Simulation summary

1. ZrTa3Ga2 (space group Fmm2): DFT (LDA) density of states within about 0.2 eV of the Fermi energy 0.504 states/eV per atom
2. Ti4W5 (space group P-3m1), ε_biax = -1% in the (10-10) plane: HSE03 density of states within about 0.2 eV of the Fermi energy 0.965 states/eV per atom, strain energy 3.165 meV/atom, direction-averaged in-plane stress σ_ip (positive for tension) -3.278 GPa
3. FeIr2Al4 (space group P4_2/mmc): BLYP (remark: doubtful: it includes the strain energy of another functional's geometry) energy per atom referenced to the I4/mmm atomic arrangement -9.892 meV/atom
4. C14H12Cl6Si2 (space group P-1), at 1.5 GPa: HSE06+D3 a-axis lattice constant 6.105 Å, unit-cell edge length b 8.507 Å, lattice parameter c 9.107 Å, ρ_calc 1.799 g/cm^3, mean distance to the closest neighbouring atom 1.315 Å, d_min(H–first shell) 1.080 Å
5. NaGdRuH6 (space group F-43m): DFT-r2SCAN ΔH_f -0.58 eV per atom
6. GdAg2In (space group Pm-3m): PET-OMat-S (machine-learned potential) bulk modulus K 65 GPa
7. Mn3Ge (space group P63/mmc): DFT-PBEsol density of states within about 0.2 eV of the Fermi energy 1.265 states/eV per atom, spin polarization near the Fermi level 51.81 %, largest on-site spin moment 1.452 Bohr magnetons [experiment: ordered moment 2.5 μB (for Mn, roughly, at 100 K, by neutron diffraction, on a powder)]
8. Hf2RuGe (space group P21/m): SevenNet-0 (machine-learned potential) ΔH_f -0.70 eV per atom
9. FePt5 (space group Cmmm): mBEEF density of states within about 0.2 eV of the Fermi energy 0.848 states/eV per atom, spin polarization near the Fermi level -8.03 %, largest on-site spin moment 3.520 Bohr magnetons
10. MgIn2SiN4 (space group I-42m), +2.4% biaxial strain in the (001) plane: MACE-MPA-0+D3(BJ) (machine-learned potential) strain energy 6.899 meV/atom, direction-averaged in-plane stress σ_ip (positive for tension) 3.404 GPa
11. TiNb3CN3 (space group P3m1): DFT-PBEsol volume per atom 10.5 A^3/atom
12. thortveitite-type Zn2V2O7, ε_biax = -4.5% in the (001) plane: DFT-PBEsol (remark: doubtful: it relaxed to a cell whose proportions differ from the given one's by over 8%) hole eff. mass (directional harmonic avg.) 1.348 m_0, strain energy 23.91 meV/atom, direction-averaged in-plane stress σ_ip (positive for tension) -7.332 GPa
13. Ti4AlC2Se (space group P-6m2): DFT-PBEsol volume per atom 13.4 A^3/atom
14. C6H7N3O3 (space group P21/c), +1.6% biaxial strain in the (001) plane: N12 computed min. direct gap 3.180 eV
15. CaRhIn (space group Pnma): MACE-MPA-0 (machine-learned potential) ΔH_f -0.57 eV per atom
16. Ca6W2N6O (space group R-3), at 3 GPa: DFT-r2SCAN computed min. direct gap 1.891 eV